Simulation summary

Formula & Space group & System & Functional & Remark & Volume [Å3/atom] & experiment \\
\hline
Ti6O & P-31m & -1% biaxial strain in the (11-20) plane & r²SCAN & - & 15 & unstrained Ti6O (P-31m): volume = 15.43 Å³/atom (diffraction) \\
InHCl & I4/mmm, no. 139 & - & GGA-PBEsol & doubtful: two programs disagree under PBEsol & 25 & - \\
Mg4SnSe2Te3 & R3m, no. 160 & -1% (0001) biaxial strain & r²SCAN & - & 25 & - \\
ordered In2Sn0.5Ge0.5S & I-4, no. 82 & - & OFR2 & - & 29 & - \\
Mg3Zn2Te5 & I-4m2 & +0.75% uniaxial strain along [001] & PET-OMAD-S (machine-learned potential) & - & 31 & - \\
ordered Cd0.5Hg0.5S & P-4m2, no. 115 & superlattice, 4/4 stacking & GGA-PBEsol & - & 25 & - \\
CuNiAgIn2 & Cm & - & PET-OMat-S (machine-learned potential) & - & 18 & - \\
Ga4As2BiP & I-4, no. 82 & +1.6% (110) biaxial strain & GGA-PBEsol & - & 24 & - \\